Simulation summary

When a neutral Bi monovacancy (V_Bi) (site 1 of 3) in Bi₃ScS₆ (P2₁/m) (40 atoms per supercell, pure elements as reference) is calculated with r²SCAN, the formation energy is 2.5 eV.
We ran PBEsol on MgZn4S3Te2 (R3m) and found that its lowest optical phonon at the zone centre (negative if imaginary) is 23.39 cm⁻¹.
When the (0001) face of manganese (Mn) (P6₃/mmc) (4.0 Å thick layer) is calculated with LDA, the work function is 5.2 eV. Experiment gives Mn (bcc) a work function of 4.1 eV.
We ran r²SCAN+SOC on the (110) face of OsSr₂H₆ (Fm-3m) (5.3 Å thick layer) and found that its electron affinity is 1.5 eV.
We ran r²SCAN on the (110) surface of Rh5NiAl4 (P4/mmm) (4.2 Å film) and found that its magnetic moment is 0.2 μB/atom.
We ran HSE06+D3(BJ) on Au on the W site (Au_W) in tungstenite (tungsten disulfide) (P6₃/mmc) (site fraction 1/8) (remark: doubtful: a hybrid seldom loses a moment, so this one has probably kept a false state from its start) and found that its calculated widest gap near the Fermi level is 0.318 eV, its calculated gap between filled and empty levels is 0.000 eV, its net spin moment of the cell is 0.000 μB and its largest spin moment on one atom is 0.000 μB. As measured, undoped WS2 (P63/mmc) has a band gap of 1.4 eV (bulk, indirect).
When ZnIn2Se4 (P-42m) is calculated with r²SCAN, the calculated widest gap near the Fermi level is 1.377 eV and the calculated gap between filled and empty levels is 1.377 eV. Experiment gives ZnIn2Se4 (I-4) a band gap of 1.82 eV.
When In₇Pd₃ (Im-3m) is calculated with r²SCAN+rVV10, the density of states within about 0.4 eV of the Fermi level is 0.219 states/eV per atom.
When a neutral Ru monovacancy (V_Ru) in CuRu₃Y₂ (R-3m) (24-atom supercell) is calculated with r²SCAN, the mean outward shift of the defect site's first shell of neighbours is -0.008 Å and the largest shift of a host atom is 0.067 Å.
When Sn on the Al site (Sn_Al) (site 4 of 4) in Al₅Mn (P2₁/m) (site fraction 1/30) is calculated with LDA (remark: doubtful: it includes the strain energy of another functional's geometry), the substitution energy is 0.4 eV.
When Pt on the Ti site (Pt_Ti) in rutile (titanium dioxide) (site fraction 1/8) is calculated with r²SCAN+rVV10, the calculated widest gap near the Fermi level is 1.340 eV and the calculated gap between filled and empty levels is 1.340 eV. As measured, undoped TiO2 (rutile, P42/mnm) has a band gap of 3.03 eV (bulk).
When a neutral Ir antisite on the Ag site (Ir_Ag) (site 2 of 3) in Ag₅IrSc₆ (C2/m) (36-atom supercell) is calculated with PBEsol, the density of states within about 0.4 eV of the Fermi level is 0.786 states/eV per atom.
We ran TM on the (100) face of ZnHg₂Te₃ (I-4m2) (11.2 Å thick layer) (remark: doubtful: it includes the strain energy of another functional's geometry) and found that its surface energy is 0.2 J/m2.
We ran HSE06 on Au substituting for Pt (next to 8 Nb and 4 Pt) in Nb2Pt3 (C2/m) (1 in 21) and found that its substitution energy is 1.2 eV.
When Ti₂NSb (P6₃/mmc) is calculated with BEEF-vdW (remark: doubtful: it includes the strain energy of another functional's geometry), the formation energy is -1.0 eV/atom.
We ran MACE-MPA-0 (machine-learned potential) on RuRh7Pt4 (P-3m1) and found that its elastic constant C44 is 99.42 GPa and its Poisson's ratio (Hill average) is 0.310.
We ran HSE06 on the (010) surface of Zn2SeTe (Cm) (8.3 Å film) and found that its calculated smallest direct gap is 2.739 eV. Experiment gives bulk ZnSe0.5Te0.5 (alloy, F-43m) a band gap of 2.3 eV.
We ran BEEF-vdW on a (101) film of AgTiZr (thickness ~10 Å, Zn replacing the outermost Ag atoms) and found that its density of states within about 0.2 eV of the Fermi level is 1.137 states/eV per atom, its spin polarisation near the Fermi level is 6.07 % and its largest spin moment on one atom is 0.650 μB.
When the (010) face of Ga₂NP (Cm) (8.8 Å thick layer) is calculated with PET-MAD-S 1.6 (machine-learned potential), the surface energy is 0.7 J/m2.
We ran r²SCAN+rVV10 on the (110) face of Rh₃MnTi₄ (P4/mmm) (6.3 Å thick layer) and found that its surface energy is 2.5 J/m2.
We ran DD-RSH-CAM on K4AgAu3C8 (Fmmm) and found that its calculated band gap is 4.4 eV.
We ran SevenNet-0 (machine-learned potential) on ilmenite-type ZnGeO3 (R-3) and found that its shear modulus (Hill average) is 35.93 GPa, its Young's modulus (Hill average) is 100.4 GPa, its elastic constant C11 is 313.1 GPa, its elastic constant C12 is 152.5 GPa, its elastic constant C13 is 87.53 GPa and its elastic constant C33 is 224.2 GPa.
When a neutral Se monovacancy (V_Se) (site 3 of 3) in Sn₂GeSe₃ (P3m1) (24-atom supercell) is calculated with HSE06, the calculated gap between filled and empty levels is 0.000 eV.
When Si on the Sb site (Si_Sb) (next to 4 Ga) in Al₂Ga₃P₃Sb₂ (R3m) (site fraction 1/8) is calculated with LDA, the density of states within about 0.4 eV of the Fermi level is 0.080 states/eV per atom.
When Ni on the Co site (Ni_Co) in Sn₆AuCo (R-3) (site fraction 1/4) is calculated with r²SCAN+rVV10, the substitution energy is -0.8 eV.
When Sc2Te (C2/m) is calculated with PBEsol, the elastic Debye temperature is 268.6 K.
We ran PBEsol on the (010) face of GaIn₂P₂As (Cm) (6.1 Å thick layer) and found that its calculated band gap is 0.4 eV.
We ran r²SCAN on Ge on the Sn site (Ge_Sn) in SnHf₅Sb₂ (C2/c) (site fraction 1/4) and found that its substitution energy is -0.9 eV.
When Sc2In2Ga3N7 (Cm) is calculated with r²SCAN (remark: doubtful), the hole mass (harmonic mean over directions) is 0.718 m_e.
We ran PBEsol on MnYLaKO₅ (Imm2) and found that its density of states within about 0.4 eV of the Fermi level is 0.186 states/eV per atom, its spin polarisation near the Fermi level is 85.18 % and its largest spin moment on one atom is 3.301 μB.
We ran r²SCAN on the (001) face of PtBaGe (P2₁3) (10.1 Å thick layer) and found that its density of states within about 0.2 eV of the Fermi level is 0.501 states/eV per atom.
When yttrium fluoride (YF₃) (P-3c1) is calculated with r²SCAN+SOC, the volume is 11 Å³/atom. Measurements on YF3 (Pnma) find a volume of 11.95 Å³/atom (diffraction).